Simulation summary

- Au2BrCl (space group I-4m2, no. 119): PET-MAD-S 1.6+D3(BJ) (machine-learned potential) atomic volume 26.0 A^3/atom
- CuInSnGeO6 (space group R3): MACE-MPA-0 (machine-learned potential) atomic volume 11.9 A^3/atom
- AuAg3 (space group C2/m, no. 12): LDA atomic volume 16.1 A^3/atom
- SnO2 (tin(IV) oxide) (space group P42/nmc, no. 137): PBE (remark: doubtful) atomic volume 11.8 A^3/atom [experimental value: SnO2 (P42/mnm): volume = 11.92 Å³/atom (diffraction)]
- O3-type sodium thiochromite: r²SCAN atomic volume 17.8 A^3/atom [experimental value: volume = 17.77 Å³/atom (300 K, diffraction)]
- FeNiP4 (space group P2/m): PBEsol atomic volume 12.9 A^3/atom
- SnSb (tin antimonide) (space group Pmna, no. 53): PBEsol atomic volume 27.6 A^3/atom [experimental value: SnSb (Fm-3m): volume = 28.79 Å³/atom (diffraction)]
- Sn3PbO4 (space group I4mm, no. 107): PBE+D3(BJ) atomic volume 18.2 A^3/atom
- Nb3VC2 (space group P3m1, no. 156): r²SCAN atomic volume 13.3 A^3/atom
- Ta2B (ditantalum boride) (space group Pbcn, no. 60): PBEsol atomic volume 14.5 A^3/atom [experimental value: Ta2B (I4/mcm): volume = 13.56 Å³/atom (diffraction)]
- RuAg (space group R-3m): PET-OMAD-S (machine-learned potential) atomic volume 14.8 A^3/atom
- Cr (elemental chromium) (space group Im-3m, no. 229): RPBE (remark: doubtful) atomic volume 11.8 A^3/atom [experimental value: volume = 11.99 Å³/atom (diffraction)]
- tetragonal tin(II) oxide: PBE+D3(BJ) atomic volume 17.5 A^3/atom [experimental value: volume = 17.48 Å³/atom (diffraction)]
- SnSi2Ge (space group Fmm2): r²SCAN atomic volume 25.5 A^3/atom
- Al3As2Sb (space group P3m1): PET-OMat-S (machine-learned potential) atomic volume 25.7 A^3/atom
- SrZn2Sb2 (space group P-3m1, no. 164): PBEsol atomic volume 26.4 A^3/atom [experimental value: volume = 27.06 Å³/atom (diffraction)]
- HfTi4N5 (space group Immm, no. 71): PBE atomic volume 10.1 A^3/atom
- orthorhombic BaCl2 (space group Pnma): PBEsol atomic volume 28.4 A^3/atom [experimental value: volume = 29.24 Å³/atom (diffraction)]
- T′-neodymium copper oxide: PBE atomic volume 13.4 A^3/atom [experimental value: volume = 13.45 Å³/atom (20 K, diffraction)]
- In4Al3GaO12 (space group R3, no. 146): PBE atomic volume 11.1 A^3/atom
- La4Au2CuAgAl12 (space group I4mm): PBEsol atomic volume 20.2 A^3/atom
- Cd2Zn4S3TeSe2 (space group Cm, no. 8): PBE atomic volume 24.6 A^3/atom
- bcc indium metal: PBEsol atomic volume 25.8 A^3/atom [experimental value: In (I4/mmm): volume = 26.02 Å³/atom (diffraction)]
- Al2PAs (space group Pmn21, no. 31): GFN1-xTB (tight binding) atomic volume 21.5 A^3/atom